Simulation summary

At the PBE level, ordered Ba0.25Sr0.25Ca0.5TiO3 (I4/mmm) ((001) biaxial strain, ε∥ = +3%, ε⊥ = 0) shows a theoretical energy band gap of 1.7 eV.

According to LDA, Ba2O6SnTi (Fm-3m) has a theoretical energy band gap of 3.1 eV.

At the PBEsol level, Zn2SSe (P-4m2) (-2.4% biaxial strain in the (001) plane) shows a theoretical energy band gap of 1.5 eV.

At the r2SCAN+rVV10 level, BrPbS2Sb (C2/m) shows a theoretical energy band gap of 1.4 eV.

As measured, Hf (P63/mmc) has a band gap of 0 eV (a metal, no gap). At the LDA (VWN) level, Hf (Fm-3m) shows a theoretical energy band gap of 0.0 eV.

Measurements on AgInO2 (R-3m) find an optical gap of 1.9 eV (optical onset). According to LDA, 2H-silver indium oxide has a theoretical energy band gap of 0.3 eV.

At the HSE06@PBE level, O4Sn3Zn (P4mm) shows a theoretical energy band gap of 1.9 eV.

At the PBE level, Co2Mn (P-3m1) (+1% uniaxial deformation along [1-100]) shows a theoretical energy band gap of 0.0 eV.

According to HSE06@PBE, Ca3PCl3 (Pm-3m) has a theoretical energy band gap of 2.9 eV.

Experiment gives unstrained Si3N4 (amorphous) a band gap of 5.0 eV (stoichiometric). According to GFN1-xTB (tight binding), willemite-II silicon nitride (I-43d) (-1% uniaxial deformation along [111]) has a theoretical energy band gap of 4.6 eV.

At the LDA level, CsF3Tl (Fm-3m) (ε_biax = -2% in the (001) plane) shows a theoretical energy band gap of 1.4 eV.

According to PBE, MnNi2Pt (Pmmm) has a theoretical energy band gap of 0.0 eV.

According to rev-vdW-DF2, Br6PbSn (P312) has a theoretical energy band gap of 1.1 eV.

Experiment gives MoP2 (orthorhombic Cmc21) a band gap of 0 eV (metallic, no gap). At the PW91 level, molybdenum diphosphide (MoP2) (C2/m) shows a theoretical energy band gap of 0.0 eV.

According to HSE06@PBE, HgS2Se2SnZn (C2) has a theoretical energy band gap of 1.8 eV.

According to HSE03, ordered Al0.75Ga0.25Te (I422) (pressure: 6 GPa) (remark: doubtful: the step to a band edge, which was taken from another method's bands, may not hold here) has a theoretical energy band gap of 0.0 eV.

At the HSE06 level, O6PbSc2Sr (P4/mmm) shows a theoretical energy band gap of 0.0 eV.

As measured, Mg0.5Zn0.5O (alloy) has a band gap of 4.5 eV (film). According to r2SCAN+D3(BJ)-ATM, MgZnO2 (R3m) (+2.4% biaxial strain in the (0001) plane) has a theoretical energy band gap of 2.2 eV.

At the PBE level, ordered Hf0.25Ti0.75N (Pm-3m) (at the lattice parameters of Ti3CrN4) shows a theoretical energy band gap of 0.0 eV.

At the PBE0 level, BiHfKO6Sr (F-43m) shows a theoretical energy band gap of 3.8 eV.

In the lab, unstrained PtS2 (P-3m1) shows a band gap of 0.95 eV (layer-type structure). According to r2SCAN, platinum disulfide (PtS2) (P-3m1) (ε_biax = -1% in the (0001) plane) has a theoretical energy band gap of 0.3 eV.

According to r2SCAN0, LaSc2AlN4 (P2/m) has a theoretical energy band gap of 2.3 eV.

When PtSn4 (Ccce) is measured, the band gap is 0 eV (orthorhombic PtSn4 type, metallic, no gap). At the rVV10 level, PtSn4 (Ccce) shows a theoretical energy band gap of 0.0 eV.

At the PBEsol+D3(BJ) level, ordered MgIn0.5Al1.5O4 (Cm) (ε_biax = -0.8% in the (100) plane) shows a theoretical energy band gap of 3.0 eV.